Calculated properties

1. AgCuAl2 in P-6m2: rSCAN density of states within about 0.2 eV of the Fermi level 0.224 states/eV per atom, mean Fermi velocity 9.179 10⁵ m/s
2. AlBNSb in Cm, #8, -0.75% uniaxial strain along [010]: r2SCAN density of states within about 0.2 eV of the Fermi level 0.226 states/eV per atom, energy relative to the unstrained cell 0.733 meV/atom, uniaxial stress, positive in tension -1.484 GPa
3. Hf2WMoN4 in C2/m, +2.4% uniaxial strain along [010]: PBE density of states within about 0.2 eV of the Fermi level 0.271 states/eV per atom
4. HfPtSi4 in Amm2, #38: RPBE density of states within about 0.2 eV of the Fermi level 0.472 states/eV per atom
5. rock-salt ZrC in Fm-3m, +4.5% uniaxial strain along [001], other dimensions held: r2SCAN density of states within about 0.2 eV of the Fermi level 0.136 states/eV per atom
6. InGaPSb in R3m, #160, +4.5% shear strain between [0001] and [1-100]: PBE density of states within about 0.2 eV of the Fermi level 0.161 states/eV per atom, mean Fermi velocity 3.608 10⁵ m/s, energy relative to the unstrained cell 3.931 meV/atom, shear stress 0.976 GPa
7. Pb2SbAuTe5 in P3m1, #156: r2SCAN density of states within about 0.2 eV of the Fermi level 0.611 states/eV per atom
8. tantalum nitride (TaN) in P63/mmc, #194: WC density of states within about 0.2 eV of the Fermi level 0.258 states/eV per atom, mean Fermi velocity 4.930 10⁵ m/s
9. In2GaSe4 in P3m1, on the lattice of In2GaS4: r2SCAN+D3(BJ) density of states within about 0.2 eV of the Fermi level 0.446 states/eV per atom
10. TiNbO4 in Cmmm, #65, at 4 GPa: PBEsol density of states within about 0.2 eV of the Fermi level 0.554 states/eV per atom
11. 1T-titanium diselenide, at 6 GPa: rev-vdW-DF2 density of states within about 0.2 eV of the Fermi level 0.333 states/eV per atom, mean Fermi velocity 4.546 10⁵ m/s
12. TiAl3O6 in R3, #146, +0.75% biaxial strain in the (0001) plane: LDA density of states within about 0.2 eV of the Fermi level 0.544 states/eV per atom, spin polarisation near the Fermi level 100 %, largest spin moment on one atom 1.003 μB
13. CuSn3 in C2/m, #12, at 6 GPa: r2SCAN density of states within about 0.2 eV of the Fermi level 0.408 states/eV per atom
14. La3Tl in Pm-3m, #221: LDA density of states within about 0.2 eV of the Fermi level 1.438 states/eV per atom, mean Fermi velocity 2.746 10⁵ m/s
15. L10 CoPt: WC density of states within about 0.2 eV of the Fermi level 1.099 states/eV per atom, spin polarisation near the Fermi level -62.02 %, largest spin moment on one atom 1.858 μB; vs measured: ordered moment 1.7 μB (for Co, on a powder)
16. CrN in P-6m2, -2.4% biaxial strain in the (11-20) plane: AM05 density of states within about 0.2 eV of the Fermi level 0.663 states/eV per atom, mean Fermi velocity 3.502 10⁵ m/s, energy relative to the unstrained cell 28.84 meV/atom, mean in-plane stress, positive in tension -25.18 GPa